Calculated properties

r²SCAN+D3(BJ) predicts that At₃Y in Cmcm has an electron effective mass of 0.57 m_e. PBEsol predicts that BaMg₂P₂ in I4/mmm (remark: without LO-TO splitting) has a highest zone-center phonon of 345 cm-1. PBEsol predicts that C₄TiW₃ in Cmmm has a density of 13.28 g/cm³, a mean distance to the nearest neighbour of 2.156 Å, a lattice constant a of 6.117 Å, a lattice constant b of 8.639 Å, a lattice constant c of 3.063 Å and a mean distance from the W site to its 6 nearest neighbours of 2.166 Å. SevenNet-0 (machine-learned potential) predicts that ordered In₀.₂₅Ga₀.₅Al₀.₂₅P in P-4m2 ((001) biaxial strain, ε = +0.5%) has an energy relative to the unstrained cell of 0.350 meV/atom and a mean in-plane stress, positive in tension of 0.509 GPa. r²SCAN+rVV10 predicts that CoLaSi in I4₁md has a density of states within about 0.2 eV of the Fermi level of 0.747 states/eV per atom. r²SCAN gives rock salt tin monotelluride (+2% [110] uniaxial strain) a volume of 32.6 Å³/atom. Measurements on unstrained SnTe (Fm-3m) find a volume of 31.45 Å³/atom (diffraction). HSE06 predicts that Pb6Se3TeS2 in C2/m has a density of 7.893 g/cm³, a mean distance to the nearest neighbour of 3.017 Å, a lattice constant a of 13.76 Å, a lattice constant b of 6.189 Å, a lattice constant c of 8.704 Å and a β of the conventional cell of 108.4 °. HSE06 gives Ga₂W in R-3m a theoretical band gap of 0.00 eV. HISS gives AlLaSi in P-6m2 (remark: without LO-TO splitting) a highest zone-center phonon of 438 cm-1. In the lab, AlLaSi (body-centered tetragonal, LaPtGe-type, I41md) shows a highest zone-centre phonon of 422 cm⁻¹ (single crystal, 300 K, polarized Raman spectroscopy). HISS predicts that Co₂SnZr in I4/mmm has a volume of 15.7 Å³/atom. Measurements on Co2SnZr (Fm-3m) find a volume of 15.13 Å³/atom (diffraction). PBEsol gives As₂Mg₂Sr in P-3m1 (+1.5% [0001] uniaxial strain) (remark: without LO-TO splitting) a highest zone-center phonon of 267 cm-1. HISS gives Al₂Co₃V in P4/mmm a theoretical band gap of 0.00 eV. r²SCAN gives CaHN in I4mm a highest zone-centre vibration of the computed cell of 3390 cm⁻¹. r²SCAN predicts that CuMoZr₂ in P4/mmm has a density of 7.891 g/cm³, a mean distance to the nearest neighbour of 2.854 Å, a lattice constant a of 3.370 Å, a lattice constant c of 6.336 Å and a mean distance from the Cu site to its 14 nearest neighbours of 3.059 Å. HSE06 gives ordered Si₀.₅Ge₀.₅ in Imm2 ((001) biaxial strain, ε = -2.4%) a theoretical band gap of 0.43 eV. In the lab, Si0.5Ge0.5 (alloy, amorphous) shows an optical gap of 1.43 eV (film, hydrogenated a-Si,Ge:H, about 50 at.% Ge, magnetron sputtered, Tauc plot). HSE06+D3(BJ) gives ordered Hf₀.₅Zr₀.₅SeTe in P-3m1 ((0001) biaxial strain, ε = -1%) a density of states within about 0.2 eV of the Fermi level of 0.186 states/eV per atom, an energy relative to the unstrained cell of 1.982 meV/atom and a mean in-plane stress, positive in tension of -1.326 GPa.